Computed values

According to HISS, Sc2Ir3Ga [P-3m1] has a density of states within about 0.4 eV of the Fermi energy of 0.046 states/eV per atom.

According to PBEsol+DMFT, a (100) film of Y2Ni2Sn (about 7 Å thick (on the ordered crystal's own axes)) has a largest persistent d-electron local moment in the paramagnet of 0.062 μ_B, a largest unscreened (instantaneous) d-shell local moment of 1.007 μ_B and a ratio of the quasiparticle effective mass to the band mass of 1.124.

According to r2SCAN+D3(BJ)+SOC, the Sc_Au^0 defect in Sc4AuZnGa2 [R-3m] (relative to the pure elements, supercell of 32 atoms) has an E_form of 2.19 eV.

At the DFT (r2SCAN) level, the Vac_P^0 defect in YCo2P2 [P-3m1] (30 atoms/cell) shows an average nearest-neighbor outward relaxation at the defect site of 0.067 Å and a maximum host-atom displacement of 0.112 Å.

At the DFT (r2SCAN) level, BaMgLaRuO6 [I-4] (remark: not the ground state) shows a maximum local spin moment of 1.742 μ_B.

According to hybrid DFT (HSE06), CaAu5GaGe [Imm2] has a density of states within about 0.4 eV of the Fermi energy of 0.302 states/eV per atom.

At the RS-DDH level, BaAlBO3F2 [P-62c] shows a computed largest energy gap near the Fermi level of 10.10 eV and a computed energy gap between occupied and unoccupied states of 10.10 eV. When BaAlBO3F2 (P-62c) is measured, the optical gap is 7.52 eV (UV absorption edge).

According to DFT (PBEsol), Sc2AgGa2 [P4/mbm] has an average volume per atom of 18.3 A^3/atom.